## Ti2Pt2GeSi [P-4m2]
PET-MAD-S 1.6+D3(BJ) (machine-learned potential) results
elastic stiffness coefficient c44: 85.61 GPa
Voigt-Reuss-Hill Poisson ratio ν_VRH: 0.322
polycrystalline longitudinal elastic wave velocity v_l: 5.258 km/s
transverse sound velocity v_t of the polycrystalline aggregate: 2.693 km/s
elastic-constant Debye temperature T_D: 349.8 K

## WS2 [P6_3/mmc]
PET-OMat-S+D3(BJ) (machine-learned potential) results
elastic stiffness coefficient c44: 13.30 GPa
Voigt-Reuss-Hill Poisson ratio ν_VRH: 0.233

## BaAgBi [P63/mmc]
PBE results
elastic stiffness coefficient c44: 18.46 GPa
Voigt-Reuss-Hill Poisson ratio ν_VRH: 0.240
polycrystalline longitudinal elastic wave velocity v_l: 2.922 km/s
transverse sound velocity v_t of the polycrystalline aggregate: 1.709 km/s
elastic-constant Debye temperature T_D: 172.3 K
experiment: Debye temperature 173 K (single crystal, calorimetric, low-temperature Cp/T fit with T^3 and T^5 terms)

## AlInGa2Sb4 [P3m1], (1,1) superlattice
PBEsol results
remark: doubtful
elastic stiffness coefficient c44: 21.37 GPa
Voigt-Reuss-Hill Poisson ratio ν_VRH: 0.296
H_V (empirical estimate): 3.493 GPa
polycrystalline longitudinal elastic wave velocity v_l: 3.894 km/s
transverse sound velocity v_t of the polycrystalline aggregate: 2.094 km/s
elastic-constant Debye temperature T_D: 223.4 K

## Gd2LaYO6 [P3m1], 1 + 1 superlattice
SevenNet-l3i5 (machine-learned potential) results
elastic stiffness coefficient c44: 63.28 GPa
Voigt-Reuss-Hill Poisson ratio ν_VRH: 0.378
polycrystalline longitudinal elastic wave velocity v_l: 4.925 km/s
transverse sound velocity v_t of the polycrystalline aggregate: 2.184 km/s
elastic-constant Debye temperature T_D: 298.4 K

## EuCd2SbAs [P-3m1], (2,2) superlattice
MACE-MPA-0 (machine-learned potential) results
elastic stiffness coefficient c44: 12.72 GPa

## Fe2SbSe [P-6m2]
MACE-MPA-0 (machine-learned potential) results
elastic stiffness coefficient c44: 53.04 GPa
highest zone-center phonon frequency of the computed cell: 198.3 cm^-1
Voigt-Reuss-Hill Poisson ratio ν_VRH: 0.282
polycrystalline longitudinal elastic wave velocity v_l: 4.022 km/s
transverse sound velocity v_t of the polycrystalline aggregate: 2.216 km/s
elastic-constant Debye temperature T_D: 289.2 K

## ThNCl [P4/nmm]
PBEsol results
elastic stiffness coefficient c44: 32.00 GPa
Voigt-Reuss-Hill Poisson ratio ν_VRH: 0.287
polycrystalline longitudinal elastic wave velocity v_l: 4.342 km/s
transverse sound velocity v_t of the polycrystalline aggregate: 2.374 km/s
elastic-constant Debye temperature T_D: 296.4 K

## Pb2Sn2SeSTe2 [P4/mmm], (1,1) superlattice
PET-MAD-S 1.6 (machine-learned potential) results
elastic stiffness coefficient c44: 11.43 GPa

## NiFe2Co [P-6m2]
MEAM (force field) results
elastic stiffness coefficient c44: 59.40 GPa
highest zone-center phonon frequency of the computed cell: 297.5 cm^-1

## Ag3Au3InSn [P-6m2], (1,1) superlattice
PET-OMAD-S (machine-learned potential) results
elastic stiffness coefficient c44: 24.92 GPa
highest zone-center phonon frequency of the computed cell: 158.5 cm^-1
Voigt-Reuss-Hill Poisson ratio ν_VRH: 0.410
polycrystalline longitudinal elastic wave velocity v_l: 3.178 km/s
transverse sound velocity v_t of the polycrystalline aggregate: 1.239 km/s
elastic-constant Debye temperature T_D: 159.3 K

## Pb2Sn2TeSSe2 [P4/mmm], 1 + 1 superlattice
PET-OMat-S (machine-learned potential) results
elastic stiffness coefficient c44: 11.84 GPa
Voigt-Reuss-Hill Poisson ratio ν_VRH: 0.296
polycrystalline longitudinal elastic wave velocity v_l: 3.324 km/s
transverse sound velocity v_t of the polycrystalline aggregate: 1.789 km/s
elastic-constant Debye temperature T_D: 192.2 K